{"compound": "Hf3Zr3VBi2", "space_group": "P-62m", "method": "PBEsol+DMFT", "largest lasting magnetic moment of any d shell in the paramagnetic regime [μB]": 0.316, "maximum instantaneous local moment of a d shell [μB]": 1.906, "quasi-particle mass in units of the bare band mass": 1.079}
{"compound": "YI3", "system": "2D slab", "method": "hybrid DFT (HSE06)", "electron effective mass m* [m_0]": 0.55}
{"compound": "NiS2", "space_group": "P63mc", "system": "-3.6% strain along the [11-20] axis, no transverse cell relaxation", "method": "PBEsol+DMFT", "largest lasting magnetic moment of any d shell in the paramagnetic regime [μB]": 0.053, "maximum instantaneous local moment of a d shell [μB]": 1.110, "quasi-particle mass in units of the bare band mass": 1.097}
{"compound": "Li2MnCl4", "space_group": "I-42m", "system": "parallel spin configuration", "method": "MS0", "average volume per atom [Å³/atom]": 24}
{"compound": "InAl5P3Sb3", "space_group": "P3m1", "system": "ε_biax = -1.6% in the (0001) plane", "method": "mBEEF", "average volume per atom [Å³/atom]": 25}
{"compound": "RbCdCl2Br", "space_group": "P4/mmm", "system": "+2% uniaxial strain along [001]", "method": "DFT (r2SCAN)", "strain energy [meV/atom]": 1.535, "uniaxial stress (+ tensile, − compressive) [GPa]": 0.926}
{"compound": "HgF", "space_group": "I4/mmm", "system": "at 1 GPa", "method": "r2SCAN+D3(BJ)", "average volume per atom [Å³/atom]": 18, "measured": "HgF (I4/mmm) at ambient pressure: volume = 18.25 Å³/atom (diffraction)"}
{"compound": "NiAuCo3In", "space_group": "P-6m2", "method": "hybrid DFT (HSE06)", "density of states within about 0.2 eV of the Fermi energy [states/eV per atom]": 0.300, "spin polarization near the Fermi level [%]": -21.98, "largest atomic spin magnetic moment [μB]": 2.084}
{"compound": "bcc Sn", "space_group": "Im-3m", "method": "hybrid DFT (HSE06)", "density of states within about 0.2 eV of the Fermi energy [states/eV per atom]": 0.512, "⟨v_F⟩ [10⁵ m/s]": 16.95}
{"compound": "Rb3CoH6", "space_group": "Fm-3m", "method": "DFT (PBEsol)", "bulk modulus B [GPa]": 26}
{"compound": "PdNiSn", "space_group": "P4/nmm", "method": "r2SCAN+rVV10", "average volume per atom [Å³/atom]": 16}
{"compound": "Sr5CaO6", "space_group": "C2/m", "method": "MACE-MPA-0 (machine-learned potential)", "bulk modulus B [GPa]": 88}
{"compound": "zinc-blende Si0.5Ge0.5", "space_group": "F-43m", "system": "uniaxially strained by -1% along [001]", "method": "hybrid DFT (HSE06)", "electron effective mass m* [m_0]": 0.26}
{"compound": "CoInNi4", "space_group": "Pm", "method": "PET-OMat-S (machine-learned potential)", "remark": "without LO-TO splitting", "ω_max(Γ) [cm⁻¹]": 290}
{"compound": "beta-O", "method": "Hartree-Fock", "magnetic moment per atom [Bohr magnetons per atom]": 1.0}
{"compound": "CO2", "space_group": "Pbcn", "system": "at 4 GPa", "method": "MACE-MPA-0+D3(BJ) (machine-learned potential)", "average volume per atom [Å³/atom]": 13, "measured": "CO2 (Pa-3) at ambient pressure: volume = 14.82 Å³/atom (150 K, diffraction)"}
{"compound": "TaMoCN", "space_group": "P3m1", "system": "P3m1 site ordering, fraction of unlike pairs = 6%", "method": "DFT (r2SCAN)", "density of states within about 0.4 eV of the Fermi energy [states/eV per atom]": 0.357, "total energy with respect to the P3m1 configuration with 12% unlike-atom pairs [meV/atom]": 11.93}
{"compound": "Ta6VCrMn8", "space_group": "I4/mmm", "method": "DFT (LDA)", "density of states within about 0.4 eV of the Fermi energy [states/eV per atom]": 0.750}
{"compound": "Na2Sb2TeSe3", "space_group": "P1", "method": "DFT (r2SCAN)", "average volume per atom [Å³/atom]": 29}
{"compound": "ordered Sr0.2Ca0.8Ag", "space_group": "P4/mmm", "method": "DFT (r2SCAN)", "unit-cell edge length a [Å]": 3.751, "c-axis lattice parameter [Å]": 18.45, "ρ [g/cm3]": 5.036, "average nearest-neighbor distance [Å]": 3.204, "shortest Sr–X distance (X in the first shell) [Å]": 3.384, "distance from Sr to its farthest first-shell neighbor [Å]": 3.819}
{"compound": "ordered IrGa0.2Al0.8", "space_group": "P4/mmm", "method": "vdW-DF3-opt2", "density of states within about 0.2 eV of the Fermi energy [states/eV per atom]": 0.306}
{"compound": "Ba3Ni2O6", "space_group": "I4/mmm", "system": "biaxially strained by -2.4% in the (100) plane, cell otherwise fixed", "method": "DFT (r2SCAN)", "density of states within about 0.4 eV of the Fermi energy [states/eV per atom]": 0.482, "spin polarization near the Fermi level [%]": 30.54, "largest atomic spin magnetic moment [μB]": 0.919, "mean in-plane normal stress in the tension-positive convention [GPa]": -6.480}
{"compound": "HfSiGe2O8", "space_group": "P-1", "system": "P-1 site ordering, fraction of unlike pairs = 50%", "method": "DFT (LDA)", "remark": "doubtful: it includes the strain energy of another functional's geometry", "ΔH_f [eV per atom]": -2.7}
{"compound": "Au2Ag6As", "space_group": "Immm", "system": "on the lattice of Au2Ag6Sb", "method": "r2SCAN+SOC", "remark": "doubtful", "density of states within about 0.2 eV of the Fermi energy [states/eV per atom]": 0.321}
{"compound": "Zn2SeTe", "space_group": "R3m", "method": "PET-OMat-S (machine-learned potential)", "average volume per atom [Å³/atom]": 27}
{"compound": "C8H12Cl4N4O2V2", "space_group": "P-1", "system": "at 0.5 GPa", "method": "PBEsol+SOC", "largest atomic spin magnetic moment [μB]": 0.921, "magnitude of the largest atomic orbital magnetic moment [μB]": 0.010}
{"compound": "Ca3In2O6", "space_group": "I4/mmm", "system": "at 6 GPa", "method": "AM05", "computed lowest direct band-gap energy E_dir [eV]": 1.954}
{"compound": "CuPbSiP3", "space_group": "Cm", "method": "PET-OMat-S (machine-learned potential)", "polycrystalline shear modulus in the Voigt-Reuss-Hill approximation [GPa]": 29.98, "VRH Young's modulus [GPa]": 78.43, "isotropic Poisson ratio (VRH)": 0.308, "longitudinal wave speed c_L in a polycrystal [km s⁻¹]": 4.604, "shear sound speed (polycrystalline) [km s⁻¹]": 2.424, "Debye temperature Θ_D from the average sound velocity [K]": 291.3}
{"compound": "FeB", "space_group": "Pnma", "method": "TM", "computed band gap [eV]": 0.0, "measured": "band gap = 0 eV (a metal, no gap)"}
{"compound": "PdSi2", "space_group": "Pnnm", "method": "DFT (PBEsol)", "ΔH_f [eV per atom]": -0.3}
{"compound": "MgFe2B2", "space_group": "I4/mmm", "method": "HISS", "magnetic moment per atom [Bohr magnetons per atom]": 0.0}
{"compound": "CaIrP", "space_group": "Pmc21", "method": "DFT (PBEsol)", "density of states within about 0.4 eV of the Fermi energy [states/eV per atom]": 0.558}